Simulation summary

gamma-Ba₄Ta₂O₉ [P6₃/m, hexagonal], (0001) plane strained biaxially by +2.4%
functional: r2SCAN meta-GGA
volume per atom: 18.1 Å^3/atom
experiment: unstrained Ba4Ta2O9 (P63/m): volume = 17.83 Å³/atom (diffraction)

rhombohedral LiAuF₆ [R-3, rhombohedral], (0001) plane strained biaxially by -1.6%
functional: r2SCAN meta-GGA
volume per atom: 11.9 Å^3/atom

tetragonal Ti₄NiP [P4/mcc, tetragonal]
functional: revPBE
theoretical E_g: 0.00 eV

MgBi [P-6m2], +1% biaxial strain in the (0001) plane
functional: DFT (PBE)
density of electronic states g(E) within roughly 0.2 eV on either side of the Fermi level: 0.526 states/eV per atom
average v_F: 9.982 10⁵ m/s

trigonal GaVGe₂ [P3m1, trigonal]
functional: DFT (PBE)
volume per atom: 18.6 Å^3/atom

LiCd5O3F5 [R3m], -1% biaxial strain in the (0001) plane
functional: DFT (PBEsol)
a-axis lattice constant: 6.630 Å
c-axis lattice parameter: 16.29 Å
ρ: 5.720 g/cm³
mean distance to the closest neighbouring atom: 2.137 Å
shortest O–neighbor distance in the first coordination shell: 2.121 Å
maximum first-shell O–neighbour separation r_max: 2.232 Å

orthorhombic W₃MoSe₄Te₄ [Pmm2, orthorhombic], (010) plane strained biaxially by +3%
functional: PBE+D3(BJ)
m_e*: 0.49 mₑ

orthorhombic InAl₂P₃ [Cmc2₁, orthorhombic], (001) plane strained biaxially by -1.5%
functional: DFT (PBE)
hole effective mass (harmonic mean over directions): 0.366 mₑ
strain energy: 5.372 meV atom⁻¹
mean in-plane stress (negative in compression): -2.594 GPa

orthorhombic InB₂N₃ [Fmm2, orthorhombic]
functional: LAK
m_e*: 0.42 mₑ

LuNiIn2Al2 [Cmcm]
functional: DFT (PBE)
formation energy per atom: -0.26 eV/atom

rhombohedral Al₅P₃As₂ [R3m, rhombohedral]
functional: vdW-DF-C09
formation energy per atom: -0.54 eV/atom

niningerite (MgS), at a pressure of 5 GPa
functional: r2SCAN+D3(BJ)-ATM
volume per atom: 16.4 Å^3/atom
experiment: MgS (Fm-3m) at ambient pressure: volume = 17.61 Å³/atom (diffraction)

cubic Pb₂FeTaO₆ [Fm-3m, cubic], ferromagnetic (111) planes stacked antiferromagnetically
functional: r2SCAN meta-GGA
volume per atom: 12.8 Å^3/atom

Nb2SeS [P-6m2]
functional: DFT (PBEsol)
lowest optical phonon frequency at Γ (imaginary shown as negative): 150.3 cm^-1

monoclinic AgCuAl₃ [Cm, monoclinic]
functional: DFT (PBEsol)
density of electronic states g(E) within roughly 0.2 eV on either side of the Fermi level: 0.319 states/eV per atom

rhombohedral LuIn₂GaO₆ [R3, rhombohedral]
functional: DFT (PBE)
C44: 57.78 GPa